DFT results

crystal & symmetry & method & volume [Å³/atom] & observed \\
\hline
MoGa2 & Cmcm & r²SCAN & 15 & - \\
monoclinic Na2LaBiS4 & C2, #5 & r²SCAN+rVV10 & 24 & - \\
post-perovskite manganese sesquioxide & - & r²SCAN+U+rVV10 & 9 & Mn2O3 (Ia-3): volume = 10.45 Å³/atom (diffraction) \\
orthorhombic TaIrB2 & Pnma, #62 & GGA-PBE & 11 & - \\